DFT results

Crystal; Symmetry; System; Theory; Remark; Result; measured
Ba2NpO5; C2/c; gap: own, wavelength: 248, period: 100, width: 30, height: 150; Meep, on r²SCAN; -; "wire-grid extinction ratio (ER) at λ = 248 nm 10.8 dB; WGP transmittance at 248 nm 67 %"; -
AcAs; Fm-3m; -; HSE; -; magnetic moment per atom 0.00 μ_B/atom; -
BiGdO3; R-3; -; r²SCAN; -; formation energy per atom -2.45 eV atom⁻¹; -
rutile TiO2; P42/mnm; -; r²SCAN+rVV10; -; "rigidity modulus 118 GPa; elastic modulus 305 GPa"; shear modulus 111.6 GPa (Hill average of measured elastic constants), Young's modulus 285.1 GPa (Hill average of measured elastic constants)
Cd4SiSe6; Cc; -; r²SCAN+rVV10; -; bulk elastic modulus 39 GPa; -
Ho3ScO6; R-3; (0001) surface; r²SCAN+rVV10; perhaps lowered by a distortion; surface energy σ 1.66 J/m²; -
Cu2Se3Si; Cc; -; r²SCAN, on the structure from B3LYP; -; high-frequency dielectric constant calculated with r2SCAN 10.10; -
(10-2) Bi3NdS6 surface; P21/m; -; r²SCAN+rVV10; -; surface energy σ 0.47 J/m²; -
(11-1) C3HfTi5 surface; C2/m; -; r²SCAN; -; electron work function 4.48 eV; -
LaCrOSe2; Pnma; -; r²SCAN; -; "rigidity modulus 45 GPa; elastic modulus 114 GPa"; -
(010) Ca2Nb2O7 surface; Cmcm; -; r²SCAN; -; surface energy σ 0.70 J/m²; -
GePr5Si2; I4/mcm; -; GGA-PBEsol; -; bulk elastic modulus 60 GPa; -
BiErO6Sr2; P21/c; -; Boltzmann equation in r²SCAN; -; "fractional contribution of intermode tunnelling to κph at T = 300 K from the phonon Boltzmann equation in r2SCAN 11.00 %; max/min LTC anisotropy at 300 K (DFT-r2SCAN + BTE) 1.13; 300 K lattice thermal conductivity (LTC) in the lowest-κ direction from r2SCAN Boltzmann transport calculations 3.64 W m-1 K-1; mean phonon Γ/ω at 300 K (r2SCAN BTE) 2.80 %; isotropic average of the lattice thermal conductivity at 300 K at the r2SCAN level 3.88 W m-1 K-1"; -
Na2TeO3; P21/c; -; Meep, on r²SCAN with the gap of HSE06; -; zone efficiency of a planar lens at 365 nm 53.7 %; -
beta-CdP2; P43212; -; r²SCAN; -; "rigidity modulus 30 GPa; elastic modulus 78 GPa"; -
Ca2HgCdS4; I-42m; (101) surface; r²SCAN+rVV10; may be polar; surface energy σ 1.00 J/m²; -